{"formula": "ordered AuAl0.5Ga1.5", "sg": "Pn-3m", "xc": "MACE-MPA-0 (machine-learned potential)", "volume [Å³/atom]": 19.5}
{"formula": "HfSSe", "sg": "C2/m", "xc": "PBE+D3(BJ)", "volume [Å³/atom]": 23.0}
{"formula": "LiNbO3-type magnesium metasilicate", "xc": "rigid-ion Morse (force field)", "volume [Å³/atom]": 8.9, "observed": "MgSiO3 (Pbca): volume 10.41 Å³/atom (diffraction)"}
{"formula": "GaAlAsP", "sg": "I212121", "xc": "PET-OMat-S (machine-learned potential)", "volume [Å³/atom]": 22.2}
{"formula": "IrCoNiSi6", "sg": "P3m1", "xc": "PBEsol", "volume [Å³/atom]": 13.5}
{"formula": "NiCuSe2S2", "sg": "P2/m", "xc": "PET-OMat-S (machine-learned potential)", "volume [Å³/atom]": 17.6}
{"formula": "Pd8SnPb3Ge4", "sg": "Cm", "xc": "LDA", "volume [Å³/atom]": 17.6}
{"formula": "cesium hydrogen fluoride", "sg": "I4/mcm", "xc": "PBE+D3", "volume [Å³/atom]": 19.4}